Simulation summary

NiRu in P4/mmm by PBEsol => density of states within about 0.2 eV of the Fermi energy 1.345 states/eV per atom, avg. Fermi velocity v_F 3.813 10⁵ m/s
Ge7C in P-3m1 by optB86b-vdW (remark: doubtful: it includes the strain energy of another functional's geometry) => formation energy per atom 0.36 eV per atom
WSSe in P-6m2, neutral S-on-W antisite (next to 6 S), 24-atom cell by GFN1-xTB (tight binding) (remark: doubtful: it relaxed to a cell whose proportions differ from the given one's by over 8%) => calculated maximum gap around the Fermi energy 0.411 eV, calculated energy gap between occupied and unoccupied states 0.111 eV [measured: WSSe (P3m1): optical gap = 1.9 eV (film, 1 layer, 0 K, photoluminescence)]
ScGaAlN3 in P3m1, (11-20) surface, 4.6 Å film by PBE => avg. NN distance r_NN 1.983 Å, height difference between the highest and lowest nuclei in the film 3.200 Å, smallest interatomic separation 1.916 Å
La2Ni4SiGe3 in Amm2 by PBEsol => mean atomic volume 16.6 Å3/atom
PtNiSi2 in Pmn21 by SevenNet-0 (machine-learned potential) => mean atomic volume 13.8 Å3/atom
Na3PN2O6 in Imm2, (010) surface, 15.7 Å film by HSE06@PBE => electron affinity 2.33 eV
BaAgBi in P63/mmc, K at the Ba position, 1 in 8 by r²SCAN => substitution energy E_sub 1.61 eV
R8 germanium, B at a substitutional site (site 2 of 2), 1 in 32 by vdW-DF-C09 (remark: doubtful: it includes the strain energy of another functional's geometry) => substitution energy E_sub 1.08 eV
KNa5Sb2 in P3m1 by PBEsol => hole effective mass (harmonic mean over directions) 0.651 m_0, ΔE_mix vs. P63/mmc Na3Sb and P63/mmc K3Sb 5.666 meV atom⁻¹
defect stannite zinc thiogallate, (101) slab, 4.7 Å film by r²SCAN => valence band maximum below the vacuum level 6.60 eV
TaNbN in Cm, C at the N position (site 2 of 2), 11.1% C by LDA (remark: doubtful: the average over energy may be far from the value at the Fermi level itself, and can even change the other way) => density of states within about 0.4 eV of the Fermi energy 0.371 states/eV per atom
CsK3Ag4O4 in Imm2 by mBJ => hole effective mass (harmonic mean over directions) 1.731 m_0
ordered Cd0.75Hg0.25Te in P-43m by PBEsol => Γ-point frequency of the computational cell's topmost phonon branch 147.6 cm⁻¹, ΔE_mix vs. F-43m HgTe and F-43m CdTe 3.370 meV atom⁻¹
Ge3C in P3m1 by r²SCAN (remark: doubtful: it includes the strain energy of another functional's geometry) => formation energy per atom 0.58 eV per atom
ordered In0.5Al0.5N in P3m1, Si at the Al position, 1 in 9 by PET-OMat-S (machine-learned potential) => substitution energy E_sub 1.11 eV
Zr2SnPtS8 in C2/m, isolated sheet, 2 layers by PBE0@PBE => calculated minimum direct band gap 2.603 eV
sulvanite-type copper tantalum selenide, neutral vacant Ta site, 32-atom cell by r²SCAN => net magnetic moment of the simulation cell (spin only) 0.999 μB, maximum spin magnetic moment on a single atom 0.123 μB
zinc(II) selenide (ZnSe), (110) slab, 10.0 Å film by PBE => valence band maximum below the vacuum level 5.70 eV [measured: ionisation energy = 6.82 eV ((110) face, photothreshold)]
TiO2, (001) film, about 9 Å thick, with S for the outermost O by PBEsol => valence band maximum below the vacuum level 7.18 eV
WMoS4 in P-3m1, neutral W vacancy, 48-atom cell, from the pure elements by LDA (remark: doubtful: it includes the strain energy of another functional's geometry) => defect formation energy 6.66 eV
TaMo2 in Cmcm, (001) slab, 9.0 Å film by PBEsol => avg. NN distance r_NN 2.677 Å, height difference between the highest and lowest nuclei in the film 6.647 Å, smallest interatomic separation 2.648 Å
ordered SnSe0.5Te0.5 in R-3m, (11-20) slab, 6.5 Å film by PBE => calculated band gap E_g 0.00 eV
Hf2Zr2CN3 in R3m, (11-20) surface, 4.8 Å film by PBEsol => avg. NN distance r_NN 2.181 Å, height difference between the highest and lowest nuclei in the film 3.300 Å, smallest interatomic separation 2.102 Å
pyrite-type iridium diselenide by LDA => mean atomic volume 18.1 Å3/atom [measured: IrSe2 (Pnma): volume = 19.35 Å³/atom (diffraction)]
Cs2NaLiH4O4 in Cm by PBEsol => theoretical density 3.038 g/cm³, avg. NN distance r_NN 1.466 Å, unit-cell parameter a 9.429 Å, unit-cell parameter b 7.825 Å, c-axis length 6.357 Å, lattice angle β of the conventional cell 122.0 deg
InGa2N3 in P3m1, Ge at the Ga position (site 4 of 4), 8.33% Ge by WC => calculated energy gap between occupied and unoccupied states 0.000 eV
BiSbSeTe2 in R3m by optB88-vdW => mean atomic volume 33.7 Å3/atom
Hf8C5 in R-3m, neutral H interstitial, 26-atom cell by r²SCAN (remark: doubtful: the average over energy may be far from the value at the Fermi level itself, and can even change the other way) => density of states within about 0.4 eV of the Fermi energy 0.344 states/eV per atom
BaPtSi3 in I4mm, (100) surface, 4.4 Å film by PBE => work function Φ 3.53 eV
Zn5S2Se2Te in Imm2, (010) slab, 4.0 Å film by r²SCAN (remark: doubtful: it includes the strain energy of another functional's geometry) => E_surf 0.34 J m-2
TaNb2P3 in Fdd2 by MACE-MPA-0 (machine-learned potential) => G_VRH 117.8 GPa, polycrystalline Young's modulus (Hill) 298.2 GPa, polycrystalline Poisson's ratio ν (Hill average) 0.266